1. TaCo2 (space group Fd-3m), -0.5% biaxial strain in the (111) plane: EAM (force field) strain energy 0.648 meV atom⁻¹, average in-plane normal stress (+ tensile, − compressive) -1.633 GPa
2. crednerite MnCuO$_2$, [001]–[010] shear strain: +5.4%: DFT (PBE) (remark: not the ground state) theoretical band gap 0.0 eV
3. alpha-cesium lead tribromide, [001]–[110] shear strain: +2.25%: DFT (PBE) mean nearest-neighbor separation 3.248 angstrom, shortest Cs–neighbor distance in the first coordination shell 4.216 angstrom, d$_{max}$ from Cs to its first coordination shell 4.284 angstrom
4. V$_3$MnHgO$_{10}$ (space group C2/m, monoclinic): PBE+U lattice constant a 23.45 angstrom, b 3.669 angstrom, cell length c 9.758 angstrom, interaxial angle β in the conventional cell 92.60 degrees
5. B2 RuNb (space group Pm$\bar{3}$m, cubic): DFT (r2SCAN) (remark: without LO-TO splitting) maximum zone-center phonon frequency (no LO-TO splitting) 124 cm^-1
6. MnK$_2$S$_2$ (space group Ibam, orthorhombic): DFT-LDA orientationally averaged effective hole mass (harmonic average) 0.850 mₑ, maximum local spin moment 4.539 μ_B [experiment: ordered moment 2.279 μB (orthorhombic MnK2S2 type, single crystal, for Mn, 4 K, single-crystal neutron diffraction)]
7. ordered Sn$_{0.5}$Ge$_{0.5}$Te (space group P4/nmm, tetragonal): DFT (r2SCAN) (remark: doubtful: it includes the strain energy of another functional's geometry) heat of formation 0.1 eV/atom
8. Cd$_2$MgTe$_3$ (space group P3m1, trigonal): DFT (PBEsol) orientationally averaged effective hole mass (harmonic average) 0.241 mₑ
9. AlGeSiO6 (space group P2): PET-OMAD-S (machine-learned potential) V/N 16 Å³/atom
10. tetragonal chalcocite (cuprous sulfide), +1% axial strain in the [110] direction: DFT (r2SCAN) mean lateral strain ε$_{lat}$ -0.404 %
11. TiSi2 (space group Fm-3m): MACE-MPA-0 (machine-learned potential) (remark: doubtful: the cell is unstable against strain in DFT) elastic modulus C$_{11}$ -16.85 GPa, elastic modulus C$_{12}$ 104.6 GPa, elastic modulus C$_{44}$ -113.9 GPa
12. wurtzite SiGe (space group P63mc): r2SCAN+rVV10 theoretical band gap 0.6 eV [experiment: Si0.5Ge0.5 (alloy, amorphous): optical gap 1.45 eV (film, hydrogenated a-Si,Ge:H, about 50 at.% Ge, glow discharge, Tauc plot)]
13. LaLiTe$_2$O$_8$ (space group I$\bar{4}$, tetragonal): HSE06@PBE theoretical min. direct gap 3.986 eV
14. AlInCu$_2$O$_4$ (space group P$\bar{3}$m1, trigonal): DFT (PBE) G$_{VRH}$ 46.37 GPa, E$_{VRH}$ 125.1 GPa, elastic modulus C$_{11}$ 183.8 GPa, elastic modulus C$_{12}$ 80.92 GPa, elastic modulus C$_{13}$ 96.72 GPa
15. BiSbTe$_3$ (space group Cm, monoclinic): PBE+D3(BJ) energy per atom referenced to the Cm-ordered phase with 41% unlike pairs 1.643 meV atom⁻¹
16. SnMg$_2$GeO$_6$ (space group R3, rhombohedral): mBJ electron effective mass 0.41 mₑ
17. ordered Ta$_{0.5}$Nb$_{0.5}$P (space group Pmm2, orthorhombic): optB88-vdW DOS within ~0.2 eV of E$_F$ 0.236 states/eV per atom
18. Ti3VO8 (space group Cm), -3% biaxial strain in the (001) plane, other dimensions held: DFT (PBEsol) net magnetic moment μ 0.1 μB per atom
19. Cu2NiAl (space group Fm-3m): DFT (r2SCAN) V/N 12 Å³/atom
20. ordered Hf$_{0.5}$Zr$_{0.5}$O$_2$ (space group Pmmn, orthorhombic), [100]–[001] shear strain: +6.75%: vdW-DF2 (remark: doubtful: the differences between the cells may be largely numerical noise or rounding) electron effective mass 0.99 mₑ
21. AlIn$_4$P$_2$Sb$_3$ (space group R3m, rhombohedral): PET-MAD-S 1.6 (machine-learned potential) lowest q = 0 optical phonon frequency ν$_{opt}$ (minus sign if imaginary) 28.44 cm^-1
22. cubic lanthanum trihydride, +1% axial strain in the [110] direction: revPBE V/N 11 Å³/atom
23. MoW$_2$Si$_6$ (space group C2/m, monoclinic): SCAN DOS within ~0.2 eV of E$_F$ 0.069 states/eV per atom
24. ZnLiCsF$_4$ (space group P4/mmm, tetragonal): r2SCAN+rVV10 electron effective mass 0.55 mₑ